DFT results

[r2SCAN meta-GGA] Lu-Y-Co compound Lu2YCo6 (space group No. 166), non-spin-polarized: volume = 14.2 Å³ per atom
[r2SCAN meta-GGA] Gd2SiO4Te (space group No. 57): volume = 15.2 Å³ per atom; vs observed: volume = 15.05 Å³/atom (153 K, diffraction)
[r2SCAN+rVV10] PbMn2O3(CO3) (space group No. 2): volume = 11.3 Å³ per atom
[r2SCAN+U] lutetium chromium fluoride Lu3Cr2F15 (space group No. 166): volume = 17.0 Å³ per atom
[r2SCAN meta-GGA] barium strontium tin oxide BaSrSnO4 (space group No. 107): volume = 15.7 Å³ per atom
[r2SCAN meta-GGA] V-W-Os compound V3W2Os3 (space group No. 166): volume = 14.2 Å³ per atom
[r2SCAN meta-GGA] terbium silver sulfide TbAgS2 (space group No. 113): volume = 22.0 Å³ per atom
[r2SCAN meta-GGA] Bi2O2(SeO3) (space group No. 9): volume = 14.6 Å³ per atom; vs observed: Bi2O2(SeO3) (Aem2): volume = 15.91 Å³/atom (293 K, diffraction)